{"formula": "PtGeSe", "sg": "Pca21", "experiment": "density = 10.52 g/cm³ (orthorhombic, X-ray density)", "xc": "HSE06+D3", "theoretical smallest direct band-gap energy Eg,dir [eV]": 1.59, "theoretical band gap with SOC [eV]": 1.09, "crystal density [g cm⁻³]": 10.88, "decomposition energy ΔEd (compound minus competing phases) [meV per atom]": -204}
{"formula": "Mo₂KSbO₈", "sg": "P1̄, No. 2", "xc": "HSE", "theoretical smallest direct band-gap energy Eg,dir [eV]": 3.46}
{"formula": "CTGS (Ca₃Ga₃TaSi₂O₁₄)", "sg": "P321, No. 150", "experiment": "density = 4.63 g/cm³ (langasite type, single crystal, 298 K)", "xc": "HSE", "theoretical smallest direct band-gap energy Eg,dir [eV]": 5.99, "crystal density [g cm⁻³]": 4.60, "decomposition energy ΔEd (compound minus competing phases) [meV per atom]": -6}
{"formula": "Sr3Ga3Ge2SbO14", "sg": "P321", "xc": "HSE", "theoretical smallest direct band-gap energy Eg,dir [eV]": 5.18, "theoretical band gap with SOC [eV]": 5.05, "crystal density [g cm⁻³]": 5.10, "decomposition energy ΔEd (compound minus competing phases) [meV per atom]": -26}
{"formula": "Ag2SiSe2S", "sg": "Cmc21", "xc": "HSE", "theoretical smallest direct band-gap energy Eg,dir [eV]": 2.28}
{"formula": "SnAg₂BaTe₄", "sg": "I222, No. 23", "xc": "HSE", "theoretical smallest direct band-gap energy Eg,dir [eV]": 0.23, "theoretical band gap with SOC [eV]": 0.33}
{"formula": "CaSn(BO3)2", "sg": "R-3", "xc": "HSE", "theoretical smallest direct band-gap energy Eg,dir [eV]": 6.24}
{"formula": "ZnBeTe2", "sg": "P-4m2", "xc": "HSE", "theoretical smallest direct band-gap energy Eg,dir [eV]": 2.79}
{"formula": "Mn₂BiO₆", "sg": "P3̄1m, No. 162", "xc": "HSE", "theoretical smallest direct band-gap energy Eg,dir [eV]": 1.65}
{"formula": "dicalcium germanide (Ca₂Ge)", "sg": "Fm3̄m, No. 225", "xc": "HSE", "theoretical smallest direct band-gap energy Eg,dir [eV]": 1.08, "theoretical band gap with SOC [eV]": 0.99}
{"formula": "spinel CdY₂Se₄", "xc": "HSE", "theoretical smallest direct band-gap energy Eg,dir [eV]": 1.48}
{"formula": "LiTbO2", "sg": "Pnma", "xc": "HSE", "remark": "4f levels left out", "theoretical smallest direct band-gap energy Eg,dir [eV]": 6.25}
{"formula": "AgAsO₃", "sg": "R3̄, No. 148", "xc": "HSE", "theoretical smallest direct band-gap energy Eg,dir [eV]": 2.21}
{"formula": "orthorhombic scandium molybdate", "xc": "HSE", "theoretical smallest direct band-gap energy Eg,dir [eV]": 5.25, "theoretical band gap with SOC [eV]": 5.14}
{"formula": "AlSbSe₃", "sg": "Cmc2₁, No. 36", "xc": "HSE", "theoretical smallest direct band-gap energy Eg,dir [eV]": 2.15}
{"formula": "Ba₃As₄", "sg": "Fdd2, No. 43", "xc": "HSE", "theoretical smallest direct band-gap energy Eg,dir [eV]": 1.01, "theoretical band gap with SOC [eV]": 1.00}
{"formula": "ZnMgO₂", "sg": "Pna2₁, No. 33", "experiment": "ZnMgO2 (alloy, P63mc): band gap = 4.5 eV (film)", "xc": "HSE", "theoretical smallest direct band-gap energy Eg,dir [eV]": 3.87, "crystal density [g cm⁻³]": 4.26, "decomposition energy ΔEd (compound minus competing phases) [meV per atom]": 40}
{"formula": "lithium orthoantimonate (Li₃SbO₄)", "sg": "P2/c, No. 13", "xc": "HSE", "theoretical smallest direct band-gap energy Eg,dir [eV]": 5.25, "theoretical band gap with SOC [eV]": 5.15}
{"formula": "YSrF₅", "sg": "C2/c, No. 15", "xc": "r²SCAN", "theoretical smallest direct band-gap energy Eg,dir [eV]": 8.04}
{"formula": "BiZrO4", "sg": "P-1", "xc": "HSE", "theoretical smallest direct band-gap energy Eg,dir [eV]": 2.12, "theoretical band gap with SOC [eV]": 2.12}
{"formula": "Zn₃Rb₂S₄", "sg": "Ibam, No. 72", "xc": "HSE", "theoretical smallest direct band-gap energy Eg,dir [eV]": 3.82}
{"formula": "Ti₃GeO₈", "sg": "P2/m, No. 10", "xc": "HSE", "theoretical smallest direct band-gap energy Eg,dir [eV]": 3.26, "crystal density [g cm⁻³]": 4.74, "decomposition energy ΔEd (compound minus competing phases) [meV per atom]": 28}
{"formula": "Sc₆Ba₅O₁₄", "sg": "Cmc2₁, No. 36", "xc": "HSE", "theoretical smallest direct band-gap energy Eg,dir [eV]": 5.06}
{"formula": "CdMgTeS", "sg": "P3m1, No. 156", "xc": "HSE", "theoretical smallest direct band-gap energy Eg,dir [eV]": 1.67, "theoretical band gap with SOC [eV]": 1.37, "crystal density [g cm⁻³]": 4.26, "decomposition energy ΔEd (compound minus competing phases) [meV per atom]": 135}
{"formula": "Hf₄CaN₆", "sg": "Cmcm, No. 63", "xc": "HSE", "theoretical smallest direct band-gap energy Eg,dir [eV]": 1.60, "crystal density [g cm⁻³]": 9.99, "decomposition energy ΔEd (compound minus competing phases) [meV per atom]": -3}
{"formula": "rhombohedral AlBiO₃", "sg": "R3c, No. 161", "experiment": "density = 8.201 g/cm³ (perovskite, from unit-cell volume)", "xc": "HSE06+D3", "theoretical smallest direct band-gap energy Eg,dir [eV]": 4.10, "theoretical band gap with SOC [eV]": 3.67, "crystal density [g cm⁻³]": 8.82, "decomposition energy ΔEd (compound minus competing phases) [meV per atom]": 16}
{"formula": "breyite (calcium metasilicate)", "experiment": "density = 2.905 g/cm³ (wollastonite, triclinic)", "xc": "HSE", "theoretical smallest direct band-gap energy Eg,dir [eV]": 6.56, "crystal density [g cm⁻³]": 3.04, "decomposition energy ΔEd (compound minus competing phases) [meV per atom]": 22}
{"formula": "BiSbTe₃", "sg": "R3m, No. 160", "xc": "HSE", "theoretical smallest direct band-gap energy Eg,dir [eV]": 0.65, "theoretical band gap with SOC [eV]": 0.07}
{"formula": "W₂CuYO₈", "sg": "P2/c, No. 13", "xc": "HSE", "theoretical smallest direct band-gap energy Eg,dir [eV]": 2.62, "theoretical band gap with SOC [eV]": 2.42, "crystal density [g cm⁻³]": 7.21, "decomposition energy ΔEd (compound minus competing phases) [meV per atom]": 48}
{"formula": "HgBeGe₂P₄", "sg": "I4̄, No. 82", "xc": "HSE", "theoretical smallest direct band-gap energy Eg,dir [eV]": 1.86, "theoretical band gap with SOC [eV]": 1.54}
{"formula": "pyrochlore gadolinium titanate", "experiment": "band gap = 3.5 eV (cubic pyrochlore), density = 6.66 g/cm³", "xc": "HSE", "theoretical smallest direct band-gap energy Eg,dir [eV]": 4.54, "crystal density [g cm⁻³]": 6.62, "decomposition energy ΔEd (compound minus competing phases) [meV per atom]": 2}
{"formula": "lanthanum hafnate (La₂Hf₂O₇)", "sg": "Cmc2₁, No. 36", "experiment": "La2Hf2O7 (pyrochlore, Fd-3m): density = 7.84 g/cm³", "xc": "HSE", "theoretical smallest direct band-gap energy Eg,dir [eV]": 5.71, "crystal density [g cm⁻³]": 7.70, "decomposition energy ΔEd (compound minus competing phases) [meV per atom]": 67}